Computed values

formula, space group, case, method, remark, total magnetic moment per atom [μ_B/atom], observed
CaCr2As2, P-3m1, -, r²SCAN, not the ground state, 1.60, -
Cr1 N6 Ti3 V2, "C2/m, monoclinic", -, HSE, -, 0.43, -
Se2 V1, "Pbca, orthorhombic", constrained to the HfSe2 lattice, HSE, -, 0.33, -
Fe1 Ir6 Nb1, "P-6m2, hexagonal", -, SCAN, not the ground state, 0.41, -
Fe1 P1 Se1, "Pmn21, orthorhombic", -, HISS, doubtful: it relaxed to a cell whose proportions differ from the given one's by over 8%, 0.33, -
Ca2 Co2 Mg1, "Immm, orthorhombic", constrained to the Ca2MgRh2 lattice, HSE, -, 0.65, -
Fe1 Nb2 O9 Sr3, "P-3m1, trigonal", -, HSE, -, 0.27, -
Ag1 Co2 Hf1, "P4/mmm, tetragonal", -, BLYP, -, 0.21, -
Ga3 Gd1 O6, "R3, rhombohedral", under uniaxial strain of +1.2% in the [0001] direction, LDA+U, -, 0.70, -
TiFe2Sn, Fm-3m, on the lattice of TiRu2Sn, LDA, -, 0.00, -
Au1 Ga1 V1, "P-62m, hexagonal", -, HSE, not the ground state, 0.88, -
Ag1 Au1 Ni2, "Fm-3m, cubic", constrained to the Ni2AuSn lattice, LAK, -, 0.30, -
Re1 V1 Zr2, "R-3m, rhombohedral", -, HSE, -, 0.00, -
Fe2 Ga1 Zr1, "Fm-3m, cubic", -, LDA, -, 0.23, -
Fe1 Pd1 Pt2, "P4/mmm, tetragonal", under uniaxial strain of +1.5% in the [110] direction, GGA-PBEsol, -, 1.06, -
Sr2Fe2OSe2F2, I4/mmm, at 12 GPa, PBEsol+SOC, -, 0.74, -
Cu2 Ni1 Se4 Si1, "Fmm2, orthorhombic", -, OFR2, -, 0.00, -
Au5 Er1, "F-43m, cubic", -, r²SCAN, -, 0.44, -
HfCo2Ga, Fm-3m, -2% uniaxial strain along [111], r²SCAN, -, 0.26, unstrained HfCo2Ga (Fm-3m): saturation moment per atom 0.135 μB (at 4.2 or 5 K)
Cr3 S6 V1, "R-3, rhombohedral", -, GGA-PBEsol, not the ground state, 0.97, "V0.25Cr0.75S1.5 (alloy, R-3): saturation moment per atom 0.092 μB (5 K, SQUID)"
Mg1 Ni5, "Cmmm, orthorhombic", -, r²SCAN, -, 0.45, -
L10 NiFe, -, -, HSE03, doubtful: it relaxed to a cell whose proportions differ from the given one's by over 8%, 2.06, "Fe0.5Ni0.5 (alloy, Fm-3m): saturation moment per atom 1.69 μB (experimental value quoted from Swartzendruber et al.)"
Ag1 B1 Co2 O4, "I-42m, tetragonal", -, LAK, not the ground state, 0.75, -
Al3 Mn5, "Im-3m, cubic", -, r²SCAN, -, 2.10, -
Hf1 Ni1 Pd1 Pt1, "Pmmm, orthorhombic", constrained to the HfRhPtPd lattice, GGA-PBEsol, -, 0.00, -
LaNiO3, R-3c, -, optB88-vdW, -, 0.05, -
Cl1 Se1 V1, "C2/m, monoclinic", -, HSE06+D3(BJ), "doubtful: the run may have ended in a false, metastable or unconverged electronic or spin state", 0.21, -
Co4Ga3Ge, P4/mmm, "+1% uniaxial strain along [110], other dimensions held", HSE12s, -, 0.97, -
Sr2Cr3As2O2, I-4m2, -2% biaxial strain in the (001) plane, LDA, -, 0.38, -
Nb1 Ni1 Si2, "P4/nmm, tetragonal", -, r²SCAN, -, 0.14, -
Ga1 Ir1 Mn1, "I4mm, tetragonal", -, rev-vdW-DF2, not the ground state, 0.43, -
Eu3 Mg1 Se2 Te2, "R3m, rhombohedral", -, r²SCAN, -, 2.62, -